Calculated properties

PET-OMat-S+D3(BJ) (machine-learned potential) gives Ba2ZnS3 (#62) a V/N of 26.4 Å^3/atom. As measured, it has a volume of 26.74 Å³/atom (diffraction). vdW-DF3-opt2 gives L12 AuCu3 (Pm-3m) a density of states within about 0.2 eV of the Fermi energy of 0.300 states/eV per atom and an average band velocity magnitude at E_F of 8.562 10⁵ m/s. HSE06+D3 predicts that LaFCl2 (#160) (4 GPa) has a ΔV/V_0 of -12.62 %. PET-OMAD-S (machine-learned potential) gives NbMoAuAl5 (Pmm2) a bulk modulus K of 137 GPa.